How well do first-principles methods describe PbAl2Si2O8 feldspar?

Bulk modulus
- expt.: 76.4 GPa (monoclinic feldspar, single crystal, 300 K, single-crystal XRD in diamond-anvil cell)
- calculated, r2SCAN meta-GGA: 75 GPa